Calculated properties

DFT-r2SCAN run on ErPdP (Pnma) finished: mean atomic volume = 17.4 Å³ per atom
DFT-r2SCAN run on Cd3In2Se6 (R3) finished: mean atomic volume = 29.6 Å³ per atom
DFT-r2SCAN run on TlSbO3 (R-3, #148) finished: mean atomic volume = 18.3 Å³ per atom [expt.: TlSbO3 (P6322): volume = 17.40 Å³/atom (diffraction)]
r2SCAN+rVV10 run on GeIrSe (P21, #4) finished: mean atomic volume = 17.9 Å³ per atom
DFT-PBEsol run on TiCr3Ge2C2 (P3m1) finished: mean atomic volume = 11.3 Å³ per atom
DFT-r2SCAN run on Mg2CuAl (Cmcm, #63) finished: mean atomic volume = 17.3 Å³ per atom
r2SCAN+rVV10 run on RbCu2Sb2 (C2/m, #12) finished: mean atomic volume = 25.4 Å³ per atom
DFT-r2SCAN run on Ni6SnSb (Pmm2) finished: mean atomic volume = 12.5 Å³ per atom
r2SCAN+rVV10 run on ZnBe2Te3 (Cc, #9) finished: mean atomic volume = 24.3 Å³ per atom
DFT-r2SCAN run on HgIn4Sb4Te (R3m) finished: mean atomic volume = 35.3 Å³ per atom
r2SCANh run on Mg2TaN3 (Cmc21, #36) finished: mean atomic volume = 13.1 Å³ per atom
r2SCAN+rVV10 run on Rb2AgTaS4 (Fddd, #70) finished: mean atomic volume = 29.0 Å³ per atom [expt.: volume = 29.64 Å³/atom (diffraction)]